Formula, Space group, Case, Functional, Remark, Highest Γ-point phonon frequency [1/cm], experimental value
CsH2As, C2, -, GGA-PBEsol, without LO-TO splitting, 1921, -
pyrite-type SiO2, -, -, r²SCAN, without LO-TO splitting, 832, SiO2 (P42/mnm): highest zone-centre phonon = 966.2 cm⁻¹ (Raman)
MgCd3Te4, P-4m2, fixed MgZn3Te4 cell, r²SCAN, without LO-TO splitting, 319, -
In3GaAsSb3, Pm, -, GGA-PBEsol, without LO-TO splitting, 208, -
Pb3S2Se, Cmc21, on the lattice of Hg3S2Se, GGA-PBEsol, "doubtful: differences from other cells or methods may come from unequal k-meshes, smearings or other settings; without LO-TO splitting", 267, -
Au2In2Sb, P-3m1, -, GGA-PBEsol, without LO-TO splitting, 137, -
AgAlTe2, P4_2/m, -, r²SCAN, without LO-TO splitting, 360, -
Ga4C2SSe, I-4, -, GGA-PBEsol, without LO-TO splitting, 695, -
FeRh2In, P4/mmm, -, r²SCAN, without LO-TO splitting, 248, -
davemaoite (CaSiO3), Pm-3m, "biaxially strained by +4.5% in the (110) plane, cell otherwise fixed", r²SCAN, without LO-TO splitting, 661, -
In2Al3N2Sb3, R3m, -, GGA-PBEsol, without LO-TO splitting, 664, -
RbSc2Cl7, Cmmm, +1.5% equibiaxial strain in (001), r2SCAN+D3(BJ), without LO-TO splitting, 289, -
AgIrS2, R-3m, -, optB88-vdW, without LO-TO splitting, 410, -
PdAuPtSn2, P3m1, fixed PdAuNiSn2 cell, PET-OMat-S (machine-learned potential), without LO-TO splitting, 213, -
Cd2Zn3S2Se3, R3m, -1% biaxial strain in the (11-20) plane, PET-OMAD-S (machine-learned potential), without LO-TO splitting, 326, -
ZnGeO3, R-3, fixed ZnHfO3 cell, GGA-PBEsol, without LO-TO splitting, 583, -
CaYIr4, F-43m, -, PET-MAD-S 1.6 (machine-learned potential), without LO-TO splitting, 226, -
TiNi5, Cmmm, -, MEAM (force field), without LO-TO splitting, 342, -
TaVGa2, Amm2, +0.8% equibiaxial strain in (001), HSE, without LO-TO splitting, 309, -
CsRbS, P4_2/mmc, -, GGA-PBEsol, without LO-TO splitting, 177, -
AgGaCl3Br, P1, +1% uniaxial strain along [100], HSE, without LO-TO splitting, 360, -
PbGe8Si3, P3m1, sheared by +2.25% between the [1-100] and [11-20] axes, GFN1-xTB (tight binding), without LO-TO splitting, 374, -
AgGa2PSe2, I-4m2, -, GGA-PBEsol, without LO-TO splitting, 353, -
In4AlP3As2, R3m, -, GGA-PBEsol, without LO-TO splitting, 424, -
SrAgCuGe2, I-4m2, -, HSE, without LO-TO splitting, 215, -
HgGaCl, P3m1, -, rev-vdW-DF2, without LO-TO splitting, 139, -
MgZnGa, F-43m, -, HSE, without LO-TO splitting, 230, -
ZnCdSn2P3As, P1, "biaxially strained by +2% in the (001) plane, cell otherwise fixed", HSE, without LO-TO splitting, 333, -
NbAgCo4, F-43m, -, HSEsol, doubtful; without LO-TO splitting, 389, -
RuRh2Pt, I-4m2, +1.5% strain applied along the [001] axis, GGA-PBEsol, without LO-TO splitting, 214, -
RbSnH, P21/m, on the lattice of KSnH, PBEsol+SOC, without LO-TO splitting, 1504, -
Cd2HgZnSe4, Cm, -0.8% equibiaxial strain in (001), HSE, without LO-TO splitting, 206, -